First-principles data

- cubic Mg3GaN (space group #221): RPBE+SOC mean density of states in a window of roughly ±0.2 eV centred on EF 0.300 states/eV per atom
- arsenopyrite (FeAsS): PBEsol volume per atom 14 Å3/atom; vs lab value: volume = 14.62 Å³/atom (diffraction)
- orthorhombic HfVW (space group #74): PBE length of lattice vector a 5.276 Å, unit cell dimension b 5.298 Å, lattice constant c 7.429 Å, ρ 13.22 g/cc, average nearest-neighbor distance 2.784 Å
- orthorhombic LiNiVO4 (space group #74): PBE+U volume per atom 10 Å3/atom
- orthorhombic Pb3F5I (space group #36), at 1.5 GPa: PBEsol length of lattice vector a 4.227 Å, unit cell dimension b 7.306 Å, lattice constant c 22.09 Å, ρ 8.214 g/cc, average nearest-neighbor distance 2.520 Å, shortest bond length from Pb to its first coordination sphere 2.302 Å
- monoclinic TaNbMo4P6 (space group #8): r2SCAN shortest bond length from Mo to its first coordination sphere 2.453 Å, d_max from Mo to its first coordination shell 2.493 Å
- Zr2S3Se (space group P3m1): optB88-vdW me* 0.70 m0
- trigonal InGa5As3P3 (space group #156): PET-OMat-S+D3(BJ) (machine-learned potential) (remark: without LO-TO splitting) top zone-centre optical mode 363 cm-1
- tetragonal Ba2PbTiO6 (space group #99): PBE volume per atom 15 Å3/atom
- monoclinic Ti5SnP6 (space group #12): PBE ΔEf -0.9 eV per atom
- LaAgO2 (space group P-6m2), -3% biaxial strain in the (0001) plane: PBE strain along the (0001) plane normal 2.154 %
- rhombohedral Al2B3As5 (space group #160): PET-OMat-S (machine-learned potential) (remark: without LO-TO splitting) top zone-centre optical mode 664 cm-1
- SnHgSeTe, 2D sheet: PBE average nearest-neighbor distance 2.725 Å, thickness between the outermost atoms 2.942 Å, length of lattice vector a 4.434 Å, unit cell dimension b 5.163 Å, ⟨d⟩ from the Hg site to its 3 NNs 2.709 Å
- Sn2CdSeTe2 (space group P3m1): PET-OMat-S (machine-learned potential) elastic stiffness constant C11 49.00 GPa, elastic stiffness constant C12 29.09 GPa, elastic stiffness constant C13 15.31 GPa, elastic stiffness constant C33 28.58 GPa, elastic stiffness constant C44 1.38 GPa
- monoclinic WMoO6 (space group #4), +0.8% biaxial strain in the (001) plane: PBEsol lowest optical phonon frequency at Γ (imaginary shown as negative) 16.29 cm-1
- trigonal Co2RhPt (space group #156): PBEsol mean density of states in a window of roughly ±0.2 eV centred on EF 1.117 states/eV per atom, spin polarization near EF -25.62 %, maximum local spin moment 1.938 μ_B
- ZrMoO5 (space group Pm), +1% biaxial strain in the (010) plane: PBEsol volume per atom 14 Å3/atom
- CdHgBr4 (space group P-4m2), +0.75% biaxial strain in the (001) plane: PBE+D3 volume per atom 34 Å3/atom
- tetragonal Ge3ZrO8 (space group #115): r2SCAN (remark: doubtful) directional harmonic mean hole mass ⟨1/mh*⟩⁻¹ 2.517 m0
- Mg6HgTe7 (space group R3m), on the lattice of Cd6HgTe7: LDA calculated Eg (direct) 1.094 eV
- Ni3PtSi4 (space group Pm), +1.2% uniaxial strain along [001]: PET-OMAD-S (machine-learned potential) volume per atom 13 Å3/atom
- cubic GdLaPd4 (space group #216): r2SCAN (remark: doubtful) mean density of states in a window of roughly ±0.2 eV centred on EF 0.333 states/eV per atom, spin polarization near EF 9.43 %
- orthorhombic Ba2ZrTiO6 (space group #25), +0.8% uniaxial strain along [100]: PBEsol length of lattice vector a 4.135 Å, unit cell dimension b 8.094 Å, lattice constant c 4.153 Å, ρ 6.088 g/cc, average nearest-neighbor distance 2.142 Å, shortest bond length from O to its first coordination sphere 1.822 Å
- orthorhombic ZrTiSiGe (space group #47), +3% uniaxial strain along [001]: SCAN mean density of states in a window of roughly ±0.2 eV centred on EF 0.424 states/eV per atom, average Fermi velocity 4.141 10⁵ m/s
- Cu2InAlO4 (space group C2/m): PBE me* 0.54 m0
- VF2 (space group P42/mnm), +1% biaxial strain in the (001) plane, other dimensions held: MACE-MPA-0 (machine-learned potential) lowest optical phonon frequency at Γ (imaginary shown as negative) 78.85 cm-1
- SnSb2Te4, sheet, -0.8% biaxial strain in its plane: PET-OMat-S (machine-learned potential) energy relative to the unstrained structure 0.833 meV/atom, mean in-plane stress (σxx + σyy)/2 (negative in compression) -0.714 N/m
- trigonal Zr2SSeTe2 (space group #156), -2% uniaxial strain along [1-100]: PBE+D3(BJ) (remark: doubtful) mean density of states in a window of roughly ±0.2 eV centred on EF 0.259 states/eV per atom
- orthorhombic FeNi3B2 (space group #42), +3% uniaxial strain along [010], other dimensions held: LDA (remark: not the ground state) mean density of states in a window of roughly ±0.2 eV centred on EF 0.837 states/eV per atom, spin polarization near EF -27.18 %, maximum local spin moment 1.647 μ_B
- trigonal HfSSe (space group #156), +1.5% biaxial strain in the (0001) plane, other dimensions held: GW (G0W0 from PBE) calculated electronic band gap 1.5 eV
- wurtzite MgTe: PBEsol volume per atom 33 Å3/atom; vs lab value: volume = 32.42 Å³/atom (diffraction)
- orthorhombic SiGe (space group #51): PET-OMAD-S (machine-learned potential) volume per atom 21 Å3/atom